crystal & space group & case & theory & theoretical smallest direct gap [eV] & measured \\
\hline
cubic zinc-blende aluminium nitride & - & using the GaN cell parameters & HSE06 & 5.023 & AlN (F-43m): smallest direct gap = 5.93 eV (film, spectroscopic ellipsometry) \\
wolframite-type scandium orthotantalate & - & (100)-plane biaxial strain: +0.8% & PBEsol & 4.073 & - \\
Sr$_{3}$Hf$_{2}$SnO$_{9}$ & P$\bar{3}$m1, No. 164 & - & PBE0@PBE & 7.069 & - \\
MgZnGe$_{2}$O$_{6}$ & R3, No. 146 & -0.8% axial strain in the [11$\bar{2}$0] direction & HSE06@PBE & 4.957 & - \\